Computed values

When Ag2CuSn (space group Pm, No. 6) is calculated with SevenNet-0 (machine-learned potential) (remark: without LO-TO splitting), the top zone-centre optical mode is 162 cm-1. We ran SevenNet-0 (machine-learned potential) on SnGe3Si2N8 (space group Pm, No. 6) (uniaxial [010] strain of +0.8%) and found that its elastic strain energy is 0.729 meV atom⁻¹ and its uniaxial stress (tension positive) is 2.341 GPa. We ran DFT-r2SCAN on V2WMoS8 (space group P-6m2, No. 187) and found that its average DOS within approximately ±0.4 eV of the Fermi level is 0.120 states/eV per atom, its DOS spin polarization near E_F is -27.33 % and its largest on-site spin moment is 0.987 μB. When α-quartz SiO2 (space group P3221) (-1.5% uniaxial strain along [1-100]) is calculated with r2SCAN+D3(BJ), the computed minimum direct band gap is 6.842 eV. Measurements on unstrained SiO2 (P42/mnm) find an optical gap of 8.75 eV (single crystal, 290 K, optical absorption threshold).